DFT results

| Formula | Space group | Case | Theory | Remark | Calculated energy band gap [eV] | experiment |
|---|---|---|---|---|---|---|
| Sc4SeS5 | - | freestanding sheet | PBEsol0 | - | 2.77 | - |
| AuInSSe | R3m | - | r2SCAN+D4 | - | 0.00 | - |
| CdPbSSe | R3m | +1% biaxial strain in the (11-20) plane | DFT (PBEsol) | - | 0.47 | - |
| Ge4Si3 | R3m, No. 160 | (0001) in-plane biaxial strain of -3.6%, no out-of-plane cell relaxation | DFT (PBEsol) | - | 0.00 | - |
| tantalum niobium carbide TaNbC2 | P-6, No. 174 | biaxial ε_∥ = -1.5%, (0001) plane | DFT-LDA | - | 0.00 | - |
| TiTaSiGe | Pmmm | -3% biaxial strain in the (010) plane | revTPSS | - | 0.00 | - |
| Mo3ReS8 | Pmm2 | +1% uniaxial strain along [100], other dimensions held | optB88-vdW | - | 0.00 | - |
| silver niobium oxide AgNbO3 | Cmcm, No. 63 | -1% [001] uniaxial strain | HSE06@PBE | - | 2.89 | unstrained AgNbO3 (phase not stated): band gap = 2.86 eV |
| cubic double perovskite MoNiSr2O6 | - | shear strain of +4.5% between the [001] and [110] directions | DFT (PBEsol) | doubtful | 0.61 | MoNiSr2O6 (I4/m): band gap = 2.1 eV (nanostructure, optical absorption) |
| Ru-Ni-Al compound Ru2NiAl3 | Pmmm, No. 47 | - | DFT-LDA | - | 0.00 | - |
| TaSbO5 | I4mm, No. 107 | under an applied pressure of 7.5 GPa | DFT (PBEsol) | - | 2.21 | - |
| InVO4 | Cmmm | - | revPBE | - | 0.62 | - |
| tungsten molybdenum selenide WMoSe4 | Pmma, No. 51 | biaxial ε_∥ = +1%, (001) plane | GW (G0W0 from PBEsol) | - | 1.14 | Mo0.5W0.5Se2 (monolayer, P63/mmc): optical gap = 1.65 eV (monolayer, 12 K, photoluminescence) |
| tin silicide SnSi7 | P3m1, No. 156 | (0001) in-plane biaxial strain of +2%, no out-of-plane cell relaxation | rev-vdW-DF2 | - | 0.00 | - |
| Zr2SiGe3N8 | Cm, No. 8 | - | AM05 | - | 0.89 | - |
| SnS2 | I-42d | - | PBE+D3(BJ)+SOC | - | 1.63 | SnS2 (berndtite, P-3m1): band gap = 2.1 eV |